Computed values

Calculations on Nb3C2N (Immm) with PET-OMAD-S (machine-learned potential) yield a Voigt–Reuss–Hill shear modulus of 152.4 GPa, a polycrystalline Young's modulus (Hill) of 388.1 GPa, a Voigt-Reuss-Hill Poisson ratio ν<sub>VRH</sub> of 0.273, a longitudinal wave speed c<sub>L</sub> in a polycrystal of 7.794 km s⁻¹, a polycrystalline shear wave velocity of 4.353 km s⁻¹ and an elastic-constant Debye temperature T<sub>D</sub> of 650.7 K. With MACE-MPA-0 (machine-learned potential), we obtain for Fe2 Pt7 (P-31m, #162) a bulk modulus of 235 GPa. With HSEsol, we obtain for Ir1 Ta1 (P4/nmm, #129) a computed band gap of 0.00 eV. Calculations on Co3 Cu1 In2 (P3m1, #156) (under 4.5 GPa) with LDA yield a magnetic moment of 0.68 μB/atom. With PET-MAD-S 1.6 (machine-learned potential), we obtain for Cd1 I3 (C2, #5) (biaxially strained by +2.4% in the (100) plane) a cell volume per atom of 46.8 A^3/atom. With HSE06, we obtain for K2CdSiTe4 (I-42m) (+1% biaxial strain in the (110) plane) a strain along the (110) plane normal of -0.622 %. Calculations on La1 O9 Sc1 Y4 (Cm, #8) with r2SCAN yield an average Sc-site bond length (6 nearest neighbors) of 2.220 Å. Calculations on Ag2 O1 (R-3m, #166) with vdW-DF2 yield a cell volume per atom of 16.7 A^3/atom. Experiment gives Ag2 O1 (Pn-3m) a volume of 17.50 Å³/atom (diffraction). Calculations on Ni1 Sb2 W1 (P6<sub>3</sub>/mmc, #194) with r2SCAN yield a bulk modulus of 138 GPa. With PET-OMat-S (machine-learned potential), we obtain for Sb1 Sc3 Te2 (C2/c, #15) a polycrystalline shear wave velocity of 2.261 km s⁻¹ and an elastic-constant Debye temperature T<sub>D</sub> of 254.9 K. Calculations on O4 Sc5 Se1 (R-3m, #166) with r2SCAN+D3(BJ)-ATM yield an electronic density of states near the Fermi level (within about 0.2 eV) of 0.482 states/eV per atom. Calculations on As2 Ba2 Hg1 (Cmc2<sub>1</sub>, #36) (biaxially strained by -0.8% in the (001) plane) with GW (G₀W₀@r2SCAN) yield a computed band gap of 0.55 eV.